Computed values

DFT-PBEsol gives ordered Zr0.5Ti0.5N (11-20) in #187 (4.6 Å film) an E_vac − EF of 2.99 eV.
rev-vdW-DF2 gives a (110)-cut slab of IrAl (about 11 Å thick) an E_vac − EF of 5.27 eV.
DFT-PBEsol predicts that a (010)-cut slab of ordered TiSi0.5Ge0.5 (about 7 Å thick (on the ordered crystal's own axes)) has an E_vac − EF of 4.05 eV.
r2SCAN+rVV10 gives ordered W0.5Mo0.5N (11-20) in #187 (4.3 Å film) an E_vac − EF of 4.36 eV.
DFT-PBE gives La3Mg (1 1 1) in #221 (14.5 Å film) an E_vac − EF of 3.10 eV.
vdW-DF-C09 predicts that hcp Ir (0001) in #194 (6.7 Å film) has an E_vac − EF of 5.41 eV. Experimentally, Ir (fcc, Fm-3m) has a work function of 5.27 eV.
DFT-PBEsol predicts that Nb2CP MAX phase (11-20) (8.2 Å film) has an E_vac − EF of 4.11 eV.
DFT (r2SCAN) predicts that rutile VO2 (1 0 0) in #136 (6.9 Å film) (remark: doubtful) has an E_vac − EF of 5.73 eV. As measured, VO2 (P21/c) has a work function of 4.81 eV.
DFT-PBEsol gives MgFeF4 (0 1 0) in #65 (13.7 Å film) an E_vac − EF of 4.60 eV.
DFT (r2SCAN) gives NiFe (10-11) in #166 (4.3 Å film) an E_vac − EF of 4.58 eV.
LAK predicts that a two-dimensional crystal of C in #166 (4 layers) has an E_vac − EF of 4.26 eV. As measured, C (graphene, P63/mmc) has a work function of 4.6 eV (monolayer).
DFT (LDA) gives PdNiGeSi (0 1 0) in #31 (11.1 Å film) an E_vac − EF of 5.00 eV.
BLYP predicts that FePdNi (0 1 0) in #44 (7.0 Å film) has an E_vac − EF of 4.02 eV.
DFT-PBEsol gives epsilon-Cu3Sn (1 0 0) in #59 (4.3 Å film) an E_vac − EF of 4.62 eV.
DFT-PBEsol gives a two-dimensional crystal of VS2 an E_vac − EF of 5.50 eV.
DFT-PBEsol gives LuScPCl (11-20) in #160 (3.8 Å film) an E_vac − EF of 3.11 eV.
AM05 gives Rh3Te4 (0 0 1) in #12 (5.9 Å film) an E_vac − EF of 4.67 eV.
DFT (LDA) predicts that ordered NiGe0.5Si0.5 (0 1 0) in #26 (11.3 Å film) has an E_vac − EF of 4.45 eV.
revPBE predicts that TaN (10-10) in #189 (12.1 Å film) has an E_vac − EF of 4.28 eV. Experimentally, TaN (phase not stated) has a work function of 4.3 eV (film, approximate, gate metal).
DFT-PBE predicts that a sheet of InAlSTe2 (remark: doubtful) has an E_vac − EF of 5.43 eV.
DFT (LDA) predicts that a (001) film of Au (about 10 Å thick) has an E_vac − EF of 5.45 eV.
DFT-PBE predicts that the (110) surface of W2MoSi6 in Fmmm (5.9 Å film) has an E_vac − EF of 4.70 eV.
DFT (LDA) predicts that CaBe2Ge2 (1 0 0) in #129 (10.1 Å film) has an E_vac − EF of 4.33 eV.
DFT-PBEsol predicts that the (110) surface of MoC in F-43m (8.2 Å film) has an E_vac − EF of 4.97 eV. In the lab, MoC (phase not stated) shows a work function of 3.8 eV.
DFT-PBEsol predicts that TiMoC (11-20) in #156 (4.5 Å film) has an E_vac − EF of 3.60 eV.
DFT-PBE predicts that Nb2Cr2CN (1 1 0) in #99 (8.5 Å film) (remark: doubtful) has an E_vac − EF of 3.85 eV.
DFT (LDA) predicts that a (100)-cut slab of Ag3Sn (about 7 Å thick, with Pd for the outermost Ag) has an E_vac − EF of 4.88 eV.
DFT-PBE predicts that NiAs-type CrSb (11-20) (4.0 Å film) has an E_vac − EF of 5.10 eV.
DFT (LDA) predicts that IrNiSi2 (1 0 0) in #31 (3.5 Å film) has an E_vac − EF of 4.64 eV.
DFT-PBEsol predicts that SrPd2BiP (1 1 0) in #107 (8.9 Å film) (remark: doubtful: the cells may differ in a second way, such as a distortion that only some of them made, so their differences needn't come from the stated change) has an E_vac − EF of 3.68 eV.
r2SCAN+SOC gives beta-tin-type InSb (1 0 0) in #119 (5.8 Å film) an E_vac − EF of 4.47 eV. When InSb (F-43m) is measured, the work function is 4.62 eV.
DFT (r2SCAN) predicts that a (010)-cut slab of FeNiB2 (about 9 Å thick (on the ordered crystal's own axes), with Co for the outermost Fe) has an E_vac − EF of 5.18 eV.